HSE06 gives a (100) film of AgZn2GaS4 (about 11 Å thick ({110} on the underlying tetragonal axes), with Se for the outermost S) a calculated E$_g$ of 2.2 eV.
r2SCAN gives the (001) face of NbPtGe (#62) (3.7 Å thick) a calculated E$_g$ of 0.0 eV. In the lab, bulk NbPtGe (Pnma) shows a band gap of 0 eV (metallic, no gap).
HISS predicts that the (010) face of NaO$_2$Br (#14) (17.0 Å thick) has a calculated E$_g$ of 4.5 eV.
r2SCAN+D3(BJ) gives the (010) face of YPdGa$_2$ (#63) (5.0 Å thick) a calculated E$_g$ of 0.0 eV.
HISS gives the (001) face of HfZr$_5$In$_6$ (#71) (19.8 Å thick) a calculated E$_g$ of 0.0 eV.
LDA gives Mn$_5$B$_2$Ga (#140) a calculated E$_g$ of 0.0 eV.
BEEF-vdW gives the (001) face of Ta$_4$Au (#69) (11.3 Å thick) a calculated E$_g$ of 0.0 eV.
HSE06 predicts that Li$_4$SnO$_4$ (#63) has a calculated E$_g$ of 4.4 eV.
r2SCAN+D3(BJ)+SOC gives the (100) face of NbRhPtCu (#119) (7.8 Å thick) a calculated E$_g$ of 0.0 eV.
HISS predicts that Cu5Sn (R32) has a calculated E$_g$ of 0.0 eV. When Cu5Sn (phase not stated) is measured, the band gap is 0 eV (metallic, no gap).
rMS-RPBEl gives the (110) face of tungsten mononitride (#221) (6.7 Å thick) a calculated E$_g$ of 0.0 eV.
HSE06 predicts that the (110) face of LaYPt$_2$ (#38) (10.2 Å thick) has a calculated E$_g$ of 0.0 eV.
PBEsol+DMFT predicts that the (110) face of bcc iron (9.9 Å thick) has a calculated E$_g$ of 0.0 eV. In the lab, bulk Fe (Im-3m) shows a band gap of 0 eV (a metal, no gap).
rMGGAC predicts that YCoRuGe2 (I-4m2) has a calculated E$_g$ of 0.0 eV.
PBEsol gives the (100) face of Mg$_2$ZnSSe$_2$ (#36) (6.2 Å thick) a calculated E$_g$ of 2.6 eV.
rVV10 gives a 2D slab of Hf$_3$Ti$_2$Se$_{10}$ (#12) (1L) (remark: doubtful: the gap is so narrow that the bands may be crossed or inverted) a calculated E$_g$ of 0.0 eV.
LDA predicts that the (100) surface of TiNb4 (C2/m) (6.7 Å film) has a calculated E$_g$ of 0.0 eV.
WC predicts that silver astatide (#216) has a calculated E$_g$ of 0.4 eV.
r2SCAN gives CaTaGe (P4/nmm) a calculated E$_g$ of 0.0 eV.
PBEsol gives a (100) thin film of Cu$_8$Al (~8 Å slab cut parallel to {110} of the cubic parent structure, with Ni occupying the outermost Cu sites) a calculated E$_g$ of 0.0 eV.
r2SCAN predicts that In$_2$Ga$_3$P$_3$S$_3$ (#25) has a calculated E$_g$ of 1.6 eV.
HSE06 gives TaW$_2$Mo$_5$ (#139) a calculated E$_g$ of 0.0 eV.
HSE12s predicts that a (010) film of InAuZrTe3 (about 8 Å thick (on the ordered crystal's own axes), with Ag for the outermost In) has a calculated E$_g$ of 0.0 eV.
WC predicts that a (0001) thin film of Fe$_2$Co$_3$ (~8 Å slab cut parallel to {111} of the cubic parent structure, with Mn occupying the outermost Co sites) has a calculated E$_g$ of 0.0 eV.